Crystal; Symmetry; Case; Theory; Remark; Result; experiment
SO3; P21/c; -; r²SCAN; -; electronic dielectric constant 2.47; -
Cs2HfO3; Cmcm, #63; -; r2SCAN+rVV10; without LO-TO splitting; highest optical phonon frequency at Γ 861 cm^-1; -
NaBaIrH6; F-43m; -; HSE; -; computed minimum direct band gap 4.59 eV; -
Ca3Au4; R-3, #148; -; r²SCAN; -; formation energy -0.82 eV per atom; -
Cs2P3; Fmmm, #69; -; r²SCAN; -; mean atomic volume 36.3 Å3/atom; volume 35.29 Å³/atom (diffraction)
Ho5Ru2Cu3; R-3m; -; GGA-PBEsol; -; "mean linear thermal expansion coefficient at 300 K (full QHA, PBEsol) 11.4 10⁻⁶/K; PBEsol percentage of the other modes' thermal expansion cancelled at 300 K by phonons that stiffen on expansion 0.0 %"; -
AlPBr4Cl4; P-4m2, #115; -; r2SCAN+D4; -; formation energy -0.98 eV per atom; -
tetragonal BiOI; P4/nmm; -; r2SCAN, of the electrons alone, at long wavelengths; -; "birefringence 0.444; RI 2.640"; -
dibismuth tritelluride; P-3m1, #164; -; r2SCAN+D4; -; mean atomic volume 36.0 Å3/atom; Bi2Te3 (R-3m): volume 33.87 Å³/atom (diffraction)
BiClF2; P-3m1; -; r2SCAN+rVV10; -; mean atomic volume 19.8 Å3/atom; -
SrMg2N2; P-3m1, #164; -; r2SCAN+rVV10; -; mean atomic volume 14.2 Å3/atom; -
SrY2S2F4; I4mm, #107; -; optB86b-vdW; -; ρ 4.50 g/cc; -
Nb3Re2; P4/mmm, #123; -; r²SCAN; -; net magnetization 0.00 μB/atom; -
RbHf2Se6; Immm, #71; -; r2SCAN+rVV10; -; formation energy -1.31 eV per atom; -
Zr3Ti2NiSb3; P63/mcm, #193; -; a learned potential, Reuss's bound at 300 K, on a structure that the potential relaxed and DFT didn't; -; Reuss bulk modulus at 300 K from a machine-learning interatomic potential 124.8 GPa; -
ThSi2; I41/amd; -; r²SCAN; -; mean atomic volume 20.5 Å3/atom; volume 20.35 Å³/atom (diffraction)
K2Cd3Br8; R-3m, #166; -; r2SCAN+rVV10; -; net magnetization 0.00 μB/atom; -
lutetium orthotantalate; C2/m, #12; temperature: 300; Boltzmann equation in PET-MAD, on a structure that the potential relaxed and DFT didn't; -; "κ_C/(κ_P + κ_C) at 300 K (phonon BTE, ML potential) 5 %; proportion of heat-carrying phonon scattering due to 4-phonon interactions at 300 K (Peierls-Boltzmann equation, machine-learning force field) 8 %; κ-weighted median phonon MFP (MLIP, BTE, 300 K) 26.6 nm"; -
CsCl3; R-3m, #166; -; G0W0 with spin-orbit coupling; -; computed VBM–CBM gap 5.33 eV; -
BaAg2S2; R-3m, #166; -; r2SCAN+rVV10; -; net magnetization 0.00 μB/atom; -
Tl3SbTe3; P1; gap: HSE06, wavelength: 589, thickness: 500; an independent-particle absorption spectrum (r2SCAN+rVV10, shifted to HSE06's gap); -; "computed absorption onset relative to the band gap 0.48 eV; variation of the optical absorption onset with polarisation 0.24 eV; α(589 nm) 69.08 per μm; maximum theoretical power conversion efficiency (PCE) of a solar absorber layer 500 nm thick 18.4 %; refractive index n (λ = 589 nm) 5.25; optical birefringence at 589 nm 1.185"; -
Li2BiCuCl6; R3, #146; -; r2SCAN, of the electrons alone, at long wavelengths; -; "birefringence 0.139; RI 1.961"; -
Y2CBr2; R-3m, #166; -; HSE; -; computed VBM–CBM gap 1.58 eV; -
CsBSe2; P-6, #174; -; r2SCAN+rVV10; -; net magnetization 0.00 μB/atom; -